Calculated properties

| Formula | Space group | System | Method | Remark | Result | observed |
|---|---|---|---|---|---|---|
| Hf (hafnium) | - | (10-10) slab, about 11 Å thick, with Zr for the outermost Hf | DFT (PBE) | - | work function 3.7 eV | - |
| NaSrP | P-62m | (10-10) surface, 20.0 Å film | DFT (PBEsol) | doubtful: it includes the strain energy of another functional's geometry | surface energy 0.7 J/m2 | - |
| trigonal Ga2NP(11-20) slab | P3m1 | 5.3 Å film | DFT (PBE) | - | electron affinity 4.4 eV | - |
| monoclinic Ta3Nb2C5 | C2/m | tungsten at the tantalum position (W_Ta) (site 1 of 2), 16.7% W | r²SCAN+rVV10 | - | density of states within about 0.4 eV of the Fermi level 0.328 states/eV per atom | - |
| Sn5S7Se3 | Cm | - | PBE+D3(BJ) | - | mean electron effective mass 0.33 m_e | - |
| Mg4I3Br5 | - | two-dimensional structure | PBE+D3(BJ) | doubtful: it includes the strain energy of another functional's geometry | energy of mixing from MgI2 and MgBr2 as such sheets 9.718 meV/atom | - |
| hexagonal AgIn3 | P6_3/mmc | cobalt at the silver position (Co_Ag), 1 in 6 | DFT (PBEsol) | - | density of states within about 0.4 eV of the Fermi level 0.477 states/eV per atom | - |
| trigonal SrBi2O6 | P-31m | - | PBE0@PBE | - | calculated widest gap near the Fermi level 3.464 eV; calculated gap between filled and empty levels 3.464 eV | optical gap = 2.0 eV (diffuse reflectance) |
| monoclinic Sc5AlN6(100) slab | C2/m | 13.4 Å film | PW91 | - | ionization energy 3.4 eV | - |
| CaRbF3 | Pm-3m | - | LAK | - | volume 18 Å³/atom | volume = 17.56 Å³/atom (diffraction) |
| rhombohedral MgZnSi2O6 | R3 | indium at the magnesium position (In_Mg), 1 in 4 | PET-OMat-S (machine-learned potential) | - | substitution energy 5.0 eV | - |
| trigonal MgYAg | P31m | neutral magnesium vacancy defect (Vac_Mg), 27-atom cell | DFT (PBEsol) | - | density of states within about 0.4 eV of the Fermi level 0.865 states/eV per atom | - |
| rhombohedral WMoN(11-20) slab | R3m | 7.2 Å film | DFT (PBEsol) | - | mean distance to the nearest neighbour 2.041 Å; distance between the film's outermost nuclei 6.045 Å; shortest distance between two atoms 1.942 Å | - |
| B2 GdAg | Pm-3m | - | LAK | - | net magnetic moment 3.7 μB/atom | - |
| orthorhombic Al2In2Sb3N | Cmm2 | - | DFT (PBEsol) | - | volume 25 Å³/atom | - |
| MoAlSi | P3212 | (0001) surface, 4.4 Å film | DFT (r2SCAN) | doubtful | density of states within about 0.2 eV of the Fermi level 0.282 states/eV per atom | - |
| trigonal NiTeSe | P3m1 | neutral selenium vacancy defect (Vac_Se), 27-atom cell, from the pure elements | optB88-vdW | doubtful: it includes the strain energy of another functional's geometry | formation energy 1.5 eV | - |
| orthorhombic PdNiGeSi(010) slab | Pmn2_1 | 11.5 Å film | DFT (r2SCAN) | - | work function 4.9 eV | - |
| orthorhombic Ag6InSn | Pmm2 | mercury at the indium position (Hg_In), 1 in 4 | DFT (PBE) | - | lattice constant a 3.060 Å; lattice constant b 9.608 Å; lattice constant c 5.368 Å; mean distance from the doped site to its 12 nearest neighbours 3.065 Å; change in volume per atom -0.461 % | - |
| rhombohedral InGaO3(0001) slab | R-3 | 18.8 Å film | PBE+D3 | - | calculated smallest direct gap 1.740 eV | bulk InGaO3 (β-Ga2O3 type, C2/m): band gap = 3.3 eV (approximate) |
| rhombohedral Ga2PSb(11-20) slab | R-3m | 5.6 Å film | optB88-vdW | - | work function 4.4 eV | - |
| hexagonal YLuO3(11-20) slab | P6_3/mmc | 7.3 Å film | PET-MAD-S 1.6 (machine-learned potential) | - | surface energy 1.4 J/m2 | - |
| tetragonal Li4NH (lithium nitride hydride) | I4_1/a | (001) surface, 7.4 Å film | DFT (r2SCAN) | - | distance between the film's outermost nuclei 6.637 Å; shortest distance between two atoms 1.852 Å | - |
| monoclinic Ge5STe4(010) slab | Cm | 6.2 Å film | HSE06@PBE | - | electron affinity 4.1 eV | - |
| TiSi | Cmmm | (010) surface, 8.4 Å film | WC | - | density of states within about 0.2 eV of the Fermi level 0.899 states/eV per atom | - |
| cubic Nb (niobium) | Im-3m | - | DFT (PBE) | - | lattice constant a 3.307 Å; density 8.534 g/cm³; mean distance to the nearest neighbour 2.864 Å; mean distance from Nb to its 8 nearest neighbours 2.864 Å | a = 3.3 Å (body-centred cubic, 300 K, X-ray diffraction), density = 8.57 g/cm³ (bc cubic, 293 K) |
| B2 NiMn | - | neutral nickel antisite on the manganese site (Ni_Mn), 32-atom cell | DFT (PBE) | - | mean outward shift of the defect site's first shell of neighbours 0.023 Å; largest shift of a host atom 0.056 Å | - |
| hexagonal zinc telluride(11-20) slab | P6_3mc | 6.4 Å film | PET-OMAD-S+D3(BJ) (machine-learned potential) | - | surface energy 0.6 J/m2 | ZnTe (F-43m): surface energy = 0.56 J/m² ((110) face, fracture energy, fracture experiments) |
| trigonal In2Ga2Se3Te | P3m1 | cadmium at the gallium position (Cd_Ga) (next to 1 In and 3 Se), 1 in 8 | PBE+D3(BJ) | doubtful: the moment doesn't fit the electron count, so bands are partly filled on this k-mesh | net spin moment of the cell 0.541 μB; largest spin moment on one atom 0.026 μB | - |
| MgZnO2 | R3m | - | PBE+D3(BJ) | - | calculated band gap 1.6 eV | Mg0.5Zn0.5O (alloy): band gap = 4.5 eV (film) |
| orthorhombic LaNi2Ge2 | Fmmm | - | DFT (PBE) | - | calculated band gap 0.0 eV | LaNi2Ge2 (I4/mmm): band gap = 0 eV (a metal, no gap) |
| rhombohedral In2S3 (indium sulfide) | R-3m | two-dimensional structure, 1 layer | r²SCAN+D3(BJ) | - | mean distance to the nearest neighbour 2.573 Å; height between the outermost atoms 6.013 Å; lattice constant a 3.796 Å | - |